{"compound": "CsK2Sb", "space_group": "Fm-3m", "method": "DFT (PBEsol)", "volume per atom [Å³ per atom]": 38.9}
{"compound": "Ca3AuAl3Si2", "space_group": "P-62m", "method": "SCAN", "volume per atom [Å³ per atom]": 20.0}
{"compound": "Au2Ga2SSe3", "space_group": "C2", "method": "r2SCAN meta-GGA", "remark": "doubtful: this method may have relaxed the cell to another structure than the given one", "volume per atom [Å³ per atom]": 24.0}
{"compound": "Hf3Si2", "space_group": "P4/mbm", "method": "DFT (PBEsol)", "volume per atom [Å³ per atom]": 17.6}
{"compound": "Mg2PN3", "space_group": "Cmc2_1", "method": "DFT (PBEsol)", "volume per atom [Å³ per atom]": 10.8, "measured": "volume = 10.87 Å³/atom (diffraction)"}
{"compound": "Ti2S4Br3Cl", "space_group": "P1", "method": "rVV10", "volume per atom [Å³ per atom]": 23.7}
{"compound": "RbGaF4", "space_group": "P4/mmm", "method": "HSE06 hybrid DFT", "remark": "doubtful: two programs disagree under PBEsol", "volume per atom [Å³ per atom]": 15.8}
{"compound": "Ti3Zn6Si2Ge", "space_group": "C2/m", "method": "BEEF-vdW", "volume per atom [Å³ per atom]": 14.8}
{"compound": "Mg3ZrTi2Pd6", "space_group": "Immm", "method": "PET-OMAD-S (machine-learned potential)", "volume per atom [Å³ per atom]": 15.9}
{"compound": "ScBiO3", "space_group": "R-3", "method": "r2SCAN meta-GGA", "volume per atom [Å³ per atom]": 13.8, "measured": "ScBiO3 (C2): volume = 13.73 Å³/atom (diffraction)"}
{"compound": "LaYCu2Se4", "space_group": "P-3m1", "method": "r2SCAN+D3(BJ)", "volume per atom [Å³ per atom]": 30.7}
{"compound": "InAl2BN4", "space_group": "P-42m", "system": "at 10 GPa", "method": "PET-OMAD-S+D3(BJ) (machine-learned potential)", "volume per atom [Å³ per atom]": 9.7}
{"compound": "Cu2CdSnSSe3", "space_group": "Cm", "method": "r2SCAN meta-GGA", "volume per atom [Å³ per atom]": 23.7}
{"compound": "ordered Sn0.5Ge0.25Si0.25", "space_group": "Pmm2", "system": "at 1 GPa", "method": "mBEEF", "volume per atom [Å³ per atom]": 27.3}
{"compound": "Al2TeSe4", "space_group": "I4/m", "method": "DFT (PBEsol)", "volume per atom [Å³ per atom]": 25.1}
{"compound": "Cd2Zn3SSe4", "space_group": "R3m", "method": "HISS", "volume per atom [Å³ per atom]": 24.3}
{"compound": "Hg2CdSeTe2", "space_group": "Cm", "method": "r2SCAN meta-GGA", "volume per atom [Å³ per atom]": 33.3}
{"compound": "LuAl", "space_group": "Pm-3m", "method": "DFT-LDA", "volume per atom [Å³ per atom]": 20.1}
{"compound": "InAlPAs", "space_group": "R3m", "system": "-1% biaxial strain in the (0001) plane", "method": "MS2", "volume per atom [Å³ per atom]": 23.9}
{"compound": "In3V2NiSe6", "space_group": "P-62m", "method": "DFT-LDA", "remark": "doubtful", "volume per atom [Å³ per atom]": 20.4}
{"compound": "N", "space_group": "P6_3/mmc", "system": "+1.5% uniaxial strain along [11-20]", "method": "HSE06+D3", "remark": "doubtful: two programs disagree under rev-vdW-DF2", "volume per atom [Å³ per atom]": 21.8}
{"compound": "L10 MnNi", "space_group": "P4/mmm", "method": "DFT-LDA", "volume per atom [Å³ per atom]": 11.3, "measured": "volume = 11.89 Å³/atom (diffraction)"}
{"compound": "ordered Nb2W0.5Mo0.5", "space_group": "P-3m1", "method": "DFT (PBEsol)", "volume per atom [Å³ per atom]": 16.7}
{"compound": "MnSb2O6", "space_group": "P-31m", "method": "HISS", "volume per atom [Å³ per atom]": 12.0, "measured": "volume = 12.16 Å³/atom (298 K, diffraction)"}